Formula & Symmetry & Case & Functional & Remark & Result & lab value \\
\hline
sodium bromate & P2$_{1}$3 & - & revPBE & - & cell volume per atom 17 A^3/atom & volume = 15.09 Å³/atom (diffraction) \\
VOCl & Pmmn & - & r2SCAN+D4 & - & enthalpy of formation -2.3 eV/atom & formation enthalpy = -607 kJ/mol (298.15 K) \\
chalcopyrite CdSnP2 & I-42d & - & r2SCAN+rVV10 & - & longitudinal wave velocity v$_l$ 4.75 km/s; shear-wave speed 2.54 km/s; Debye characteristic temperature 285 K & Debye temperature = 264 K (chalcopyrite) \\
rock-salt OSr & - & - & r2SCAN0 & - & ε(0) 15 & static permittivity = 13 \\
TbMnO3 & Pnma & - & PBE+D3 & - & ion-clamped dielectric constant 8.75 & electronic permittivity = 5.07 (orthorhombic distorted perovskite, single crystal, along a, infrared reflectivity) \\
FeGeH$_6$O$_6$ & P1 & - & r²SCAN & - & enthalpy of formation -1.3 eV/atom & - \\
Ba$_2$BiFeS$_5$ & Pnma & - & B3LYP & - & theoretical electronic band gap 2.7 eV & band gap = 1.28 eV (orthorhombic Pnma, powder, UV-vis-NIR absorption) \\
green phase BaCuO$_5$Tm$_2$ & - & - & revPBE & 4f moments left out & spin magnetic moment of Cu 0.54 μ_B & - \\
type-I clathrate Ba$_4$Cu$_3$Ge$_{20}$ & - & - & r2SCAN+rVV10 & - & energy required to separate the solid into free neutral atoms 4.14 eV/atom & - \\
melilite-type MgO$_7$Si$_2$Sr$_2$ & - & r2SCAN-optimized structure & QSGW with the vertex & - & theoretical minimum direct band gap 9.29 eV & - \\
cubic CoO & Fm-3m & - & r2SCAN+U & the mean of the levels into which its lower symmetry splits it; with HSE06's ε∞ & longitudinal-optical (LO) phonon frequency at the Brillouin zone center 583 1/cm & zone-centre LO phonon = 546 cm⁻¹ \\
monoclinic CrO$_4$Pb & - & r2SCAN-optimized structure & HSE & - & theoretical electronic band gap 2.9 eV & band gap = 2.3 eV \\
Ba$_2$Ge$_2$O$_8$Ti & Cmm2 & - & r²SCAN & of the electrons alone, at long wavelengths & RI 1.81; Δn 0.0338 & - \\
perovskite potassium zinc trifluoride & - & - & GGA-PBEsol & - & enthalpy of formation -2.6 eV/atom & - \\
Co$_3$V & P6$_3$/mmc & - & vdW-DF-cx & - & cell volume per atom 10 A^3/atom & Co3V (P6/mmm): volume = 11.21 Å³/atom (diffraction) \\
ZrCl3 & P63/mcm & - & B3LYP & it relaxed far from the starting structure & theoretical electronic band gap 1.6 eV & - \\
ClK & - & - & revPBE & - & ε(0) 7 & static permittivity = 5.03 (293 K) \\
AlClO & Pmmn & - & PET-OMATPES (a learned potential that was trained on r2SCAN), at its own relaxed structure and not DFT's & - & enthalpy of formation -2.6 eV/atom & formation enthalpy = -794.8 kJ/mol (powder, 298 K, solution calorimetry) \\
pyrope garnet Al$_2$Mg$_3$O$_{12}$Si$_3$ & - & - & GGA-PBE & - & stiffness matrix element C33 267 GPa; stiffness matrix element C44 80.7 GPa; stiffness matrix element C66 80.7 GPa & C44 = 90 GPa (pyrope, garnet, single crystal, 298 K) \\
huanzalaite (MgO$_4$W) & - & - & MS2 & without LO-TO splitting & highest optical phonon frequency at Γ 920 1/cm & highest zone-centre phonon = 916.8 cm⁻¹ (wolframite, highest Raman-active mode (Ag); infrared modes not listed, Raman spectroscopy) \\
InP$_2$Se$_6$Tl & P-1 & - & vdW-DF-cx & - & enthalpy of formation -0.3 eV/atom & - \\
rock-salt BrRb & - & - & r2SCANh & - & stiffness matrix element C33 34.3 GPa; stiffness matrix element C44 4.0 GPa; stiffness matrix element C66 4.0 GPa & C44 = 3.83 GPa (single crystal, 260 K) \\
orthorhombic GaLaO$_3$ & - & - & GGA-PBEsol & - & ε(0) 27 & static permittivity = 25 (distorted perovskite) \\
Ca2ZnSi2O7 & P-421m & - & PBE0 & of the electrons alone, at long wavelengths & RI 1.66; Δn 0.00845 & refractive index = 1.657 (hardystonite, at 589 nm, along c) \\